DFT results

PET-MAD-S 1.6 (machine-learned potential) run on ordered In0.75Ga0.25N in Pm finished: atomic volume = 14.4 Å³/atom
PBE run on LaLuAl2O6 in R32 finished: atomic volume = 10.7 Å³/atom
PBE run on scandium cobalt carbide (ScCo3C) in Pm-3m finished: atomic volume = 11.0 Å³/atom
PBE+rVV10L run on ordered Ge0.5Si2.5N4 in F-43m finished: atomic volume = 8.7 Å³/atom
PET-OMAD-S (machine-learned potential) run on BaPb3S2Se2 in R-3m finished: atomic volume = 28.7 Å³/atom
PBE run on GeTiCSn in Pmm2 finished: atomic volume = 19.6 Å³/atom
PET-OMAD-S+D3(BJ) (machine-learned potential) run on ordered ZnS0.8Te0.2 in R3m finished: atomic volume = 20.2 Å³/atom
PBE run on zinc metastannate in R32 finished: atomic volume = 11.8 Å³/atom
PET-OMat-S (machine-learned potential) run on β1-ZnNi in P4/mmm finished: atomic volume = 12.0 Å³/atom; vs observed: volume 12.19 Å³/atom (diffraction)
PET-MAD-S 1.6 (machine-learned potential) run on Zr3Cu2Zn in Fd-3m, at 3 GPa finished: atomic volume = 16.9 Å³/atom
rev-vdW-DF2 run on BN in Fmm2, +1.5% biaxial strain in the (010) plane finished: atomic volume = 9.3 Å³/atom; vs observed: unstrained BN (F-43m): volume 5.91 Å³/atom (diffraction)
PBEsol run on CuAu-ordered In0.5Ga0.5Sb finished: atomic volume = 31.3 Å³/atom
PBEsol run on Mn-Fe-Pt-Co compound MnFePtCo in P4mm finished: atomic volume = 12.7 Å³/atom
PBE run on molybdenum phosphide in P-6m2 finished: atomic volume = 14.6 Å³/atom; vs observed: volume 14.35 Å³/atom (diffraction)
SevenNet-0 (machine-learned potential) run on MnCdSSe in Cm, -0.5% biaxial strain in the (001) plane finished: atomic volume = 25.9 Å³/atom
PBEsol run on α-NaOH in Cmcm, started as P21/m finished: atomic volume = 10.4 Å³/atom; vs observed: NaOH (P21/m): volume 10.98 Å³/atom (diffraction)
PBE run on thiospinel iron chromium sulfide, at 2.5 GPa finished: atomic volume = 16.8 Å³/atom; vs observed: FeCr2S4 (Fd-3m) at ambient pressure: volume 17.85 Å³/atom (diffraction)
SevenNet-0 (machine-learned potential) run on tetragonal perovskite SRO in I4/mcm, -1.2% uniaxial strain along [100] finished: atomic volume = 12.5 Å³/atom; vs observed: unstrained SrRuO3 (Pnma): volume 12.08 Å³/atom (diffraction)
PBE+D3 run on BiLi2AsF12 in P-1 finished: atomic volume = 12.8 Å³/atom
PET-MAD-S 1.6 (machine-learned potential) run on zirconium molybdenum selenide (ZrMoSe5) in I4mm finished: atomic volume = 41.1 Å³/atom
rigid-ion Morse (force field) run on Sr2TiSnO6 in Fm-3m, +0.5% biaxial strain in the (110) plane finished: atomic volume = 12.8 Å³/atom
MACE-MPA-0+D3(BJ) (machine-learned potential) run on ordered AlP0.25Sb0.75 in Pmm2, +2% biaxial strain in the (001) plane finished: atomic volume = 26.7 Å³/atom
PBE run on CeB6 in Pm-3m finished: atomic volume = 10.0 Å³/atom; vs observed: volume 10.12 Å³/atom (165 K, diffraction)
LDA run on Al2ZnS2Se2 in Cmm2 finished: atomic volume = 21.2 Å³/atom
PBE run on cobalt nickel silicide (CoNiSi4) in R-3m, -0.8% biaxial strain in the (11-20) plane finished: atomic volume = 12.9 Å³/atom
PBE run on Li8CoO6 in P63cm finished: atomic volume = 9.6 Å³/atom
PBEsol run on cubic PTO in Pm-3m, started as Pmmm finished: atomic volume = 12.1 Å³/atom; vs observed: PbTiO3 (P4mm): volume 12.67 Å³/atom (158 K, diffraction)
PBEsol run on PbSi5Ge6 in Cm finished: atomic volume = 22.8 Å³/atom
PBEsol run on FeZn13 in C2/m, +1.5% biaxial strain in the (001) plane finished: atomic volume = 13.9 Å³/atom; vs observed: unstrained FeZn13 (C2/m): volume 14.66 Å³/atom (293 K, diffraction)
PET-OMat-S (machine-learned potential) run on MnFe2Co in P2/m, -2% biaxial strain in the (001) plane finished: atomic volume = 11.0 Å³/atom
LDA run on Ag-Co-Bi compound Ag2CoBi in Fm-3m finished: atomic volume = 17.5 Å³/atom
PET-MAD-S 1.6 (machine-learned potential) run on HfO2 in Pbcn finished: atomic volume = 12.2 Å³/atom; vs observed: HfO2 (P21/c): volume 11.53 Å³/atom (diffraction)